First-principles data

Formula & Symmetry & Case & measured & Theory & Remark & Theoretical direct band gap [eV] \\
\hline
NaNCO & R3m & (11-20) surface, 3.5 Å film & - & r²SCAN & - & 5.717 \\
ZnSe & P4/nmm & sheet, 2-layer-thick film & bulk ZnSe (sphalerite, F-43m): band gap 2.58 eV (at Γ) & HSE06@PBE & - & 2.970 \\
MoSeTe & P$\bar{3}$m1 & sheet, 2-layer-thick film & - & HSE06@PBE & - & 1.860 \\
δ-ZnCl$_{2}$ & - & - & - & HSE06@PBE & - & 5.614 \\
AlIn$_{2}$P$_{2}$As & P3m1 & - & - & HSE06@PBE & - & 1.131 \\
NiPtTe$_{2}$ & R3m & (11$\bar{2}$0) facet, 3.9 Å slab & - & GGA-PBE & - & 0.232 \\
AgTlSe & Pnma & (010) surface, 6.9 Å film & - & DFT-LDA & - & 0.742 \\
ScGe2SbS5 & P3m1 & sheet, 1 layer & - & HSE & - & 1.229 \\
Hf$_{3}$S$_{5}$Se & R3 & sheet, 2-layer-thick film & bulk Hf3S5Se (alloy, P-3m1): band gap 1.73 eV (300 K, optical absorption edge) & HSE06@PBE & - & 2.528 \\
wurtzite InP & - & - & InP (P63mc): band gap 1.42 eV (nanostructure, 300 K, photoluminescence) & PBEsol+D3(BJ) & - & 0.555 \\
ordered In$_{0.6}$Ga$_{0.4}$P$_{0.6}$As$_{0.4}$ & Imm2 & (010) facet, 4.0 Å slab & - & DFT-LDA & - & 1.239 \\
BiSrS$_{2}$F & P4/nmm & sheet, 2-layer-thick film & BiSrS2F (P4/nmm): optical gap 1.07 eV (at an unstated temperature, by optical absorption, on a powder) & HSE06@PBE & doubtful: the k-points may have missed a band edge, or a crossing of bands & 1.122 \\
Ga$_{3}$PAs$_{2}$ & Imm2 & (010) facet, 5.9 Å slab & - & GGA-PBEsol & - & 0.785 \\
W2Mo2S5Te3 & Cm & - & - & GGA-PBE & - & 1.272 \\
CuGaAsBr & R3m & (11-20) surface, 6.1 Å film & - & GGA-PBE & - & 1.080 \\
antifluorite Mg$_{2}$Ge & Fm$\bar{3}$m & - & smallest direct gap 1.64 eV (antifluorite, E0 transition at k = 0, tentative assignment, electroreflectance) & HSE06@PBE & - & 1.524 \\
LaSO & Cmce & (110) facet, 10.9 Å slab & - & PBEsol+D3(BJ) & - & 1.944 \\
KLuF4 (11-20) & R-3m, No. 166 & film thickness 5.8 Å & - & HSE06@PBE & - & 8.972 \\
BaSr2O3 & P-3m1 & (10-10) surface, 12.8 Å film & - & GGA-PBE & - & 0.943 \\
ordered Hf$_{0.5}$Ti$_{0.5}$O$_{2}$ & P2$_{1}$2$_{1}$2 & (010) facet, 7.6 Å slab & - & rVV10 & - & 2.527 \\
AlGa$_{2}$PAs$_{2}$ & P3m1 & (11$\bar{2}$0) facet, 10.0 Å slab & - & HSE06@PBE & - & 1.892 \\
ordered In$_{0.5}$Al$_{0.5}$As$_{0.5}$Sb$_{0.5}$ & P3m1 & - & - & HSEsol & - & 0.575 \\
ordered ZrNCl$_{0.5}$Br$_{0.5}$ & R3m & sheet, 2-layer-thick film & - & r²SCAN & - & 2.176 \\
ZnSiN$_{2}$ & P3m1 & (11$\bar{2}$0) facet, 4.6 Å slab & - & PBE0@PBE & - & 3.235 \\